Simulation summary

MgCa2F6 (P-31m), ε_[0001] = -1.5%, uniaxial by PET-OMat-S (machine-learned potential) → volume per atom 14 A^3/atom
HfPdCuIn (Imm2) by vdW-DF2 → volume per atom 19 A^3/atom
MgVAsO2F8 (Cm) by r2SCAN+D3(BJ) → volume per atom 14 A^3/atom
cubic Sr2Si (Fm-3m) by DFT-LDA → volume per atom 35 A^3/atom [lab value: Sr2Si (Pnma): volume = 33.35 Å³/atom (diffraction)]
cuprostibite (dicopper antimonide) by GGA-PBEsol → volume per atom 16 A^3/atom [lab value: volume = 16.28 Å³/atom (diffraction)]
HfNi2P2 (I4/mmm) by GGA-PBEsol → volume per atom 13 A^3/atom
Sr2Pt2Al (Immm) by r²SCAN → volume per atom 24 A^3/atom
GaB4As3PSb (P1), ε_[100] = -1.6%, uniaxial by SevenNet-l3i5 (machine-learned potential) → volume per atom 15 A^3/atom
CuCrSe2 (copper chromium diselenide) (R3m), at 10 GPa by MACE-MPA-0 (machine-learned potential) → volume per atom 18 A^3/atom [lab value: CuCrSe2 (R3m) at ambient pressure: volume = 18.89 Å³/atom (diffraction)]
stannite-type Cu2HgSiTe4 by HSE → volume per atom 28 A^3/atom
InGa4P3As2 (R3m), ε_[11-20] = +1.5%, uniaxial by SevenNet-0+D3(BJ) (machine-learned potential) → volume per atom 22 A^3/atom
Tl5P3S3 (Pmm2) by MS1 → volume per atom 29 A^3/atom